Q: What does MACE-MPA-0 (machine-learned potential) give for monoclinic TiTaSi4 (space group C2/m)?
A: The volume per atom is 14.5 Å^3/atom.

Task: estimate the SevenNet-l3i5 (machine-learned potential) result for LiAgCl2 (space group R-3m) (-1.6% uniaxial strain along [1-100]).
Answer: volume per atom 19.8 Å^3/atom

Task: estimate the DFT-PBE result for orthorhombic HfTi3Si8 (space group Amm2).
Answer: volume per atom 14.9 Å^3/atom

Task: estimate the optB88-vdW result for Rb2BrCl (space group P4/mmm).
Answer: volume per atom 32.1 Å^3/atom

Task: estimate the DFT-PBE result for hexagonal NiAl (space group P63/mmc).
Answer: volume per atom 12.6 Å^3/atom
In the lab, NiAl (Pm-3m) shows a volume of 11.96 Å³/atom (diffraction).

Q: What does DFT (LDA) give for trigonal Mo2SSe3 (space group P3m1)?
A: The volume per atom is 18.8 Å^3/atom.

Q: What does PBE+U give for rhombohedral Eu4SrBr10 (space group R-3m)?
A: The volume per atom is 34.3 Å^3/atom.

Task: estimate the PET-MAD-S 1.6 (machine-learned potential) result for orthorhombic GeSi2O6 (space group C222).
Answer: volume per atom 14.5 Å^3/atom

Task: estimate the DFT-PBEsol result for monoclinic Mg5In2 (space group C2/m) (under biaxial strain of +3% in the (100) plane).
Answer: volume per atom 23.4 Å^3/atom

Q: What does PET-OMat-S (machine-learned potential) give for trigonal ReW2O9 (space group P-3m1) (-1% uniaxial deformation along [11-20])?
A: The volume per atom is 14.1 Å^3/atom.

Task: estimate the GFN1-xTB (tight binding) result for orthorhombic Ge2SiC (space group Pmm2) (at 5 gigapascals).
Answer: volume per atom 17.1 Å^3/atom

Q: What does DFT (r2SCAN) give for cubic YPt3B (space group Pm-3m)?
A: The volume per atom is 16.1 Å^3/atom.